Computed values

band alignment (HSE06, as a correction to r2SCAN) run on TaHfLuO6 (P212121, #19), (201) slab, against: GaAs (remark: about 0.8 eV more on a face of like energy) finished: HSE06 hole injection barrier from GaAs = 2.19 eV
HSE06 hybrid DFT run on InScO3 (R3c, #161) finished: calculated minimum vertical gap between the valence and conduction bands = 4.49 eV, calculated band gap with SOC = 4.48 eV, crystal density = 5.67 g/cm³, formation energy with respect to competing phases = 49 meV/atom
r2SCAN meta-GGA run on Al2CuNaS4 (Pc, #7) finished: formation enthalpy = -1.16 eV/atom
r2SCAN meta-GGA run on Ga2CuRh3 (P-3m1, #164) finished: crystal density = 10.73 g/cm³, formation energy with respect to competing phases = -7 meV/atom, cohesive energy = 4.88 eV/atom, DOS at EF = 0.44 per eV per atom
r2SCAN+U run on Fe2Ba2O5 (Cccm, #66) finished: crystal density = 5.84 g/cm³
r2SCAN0 run on PdSnSi22O48 (C2/m) finished: crystal density = 4.71 g/cm³, formation energy with respect to competing phases = 162 meV/atom
r2SCAN meta-GGA run on NiS (P42/m) finished: formation enthalpy = -0.43 eV/atom; vs measured: NiS (α): formation enthalpy = -82 kJ/mol
r2SCAN meta-GGA run on D019 AlZr3, (20-21) slab finished: specific surface energy = 1.77 J/m²
r2SCAN meta-GGA run on Ni6Si2B (P-62m) finished: cell volume per atom = 10.0 A^3/atom; vs measured: volume = 10.38 Å³/atom (diffraction)
r2SCAN meta-GGA run on Ta3Ti13N16 (Pm-3m, #221) finished: cell volume per atom = 9.7 A^3/atom
r2SCAN+rVV10 run on TaMoFeCoSi2 (Pmn21) finished: G = 135 GPa, tensile modulus = 341 GPa
r2SCAN meta-GGA run on K2Zn2ThSe3S2 (Cmcm) finished: net magnetization = 0.00 μB/atom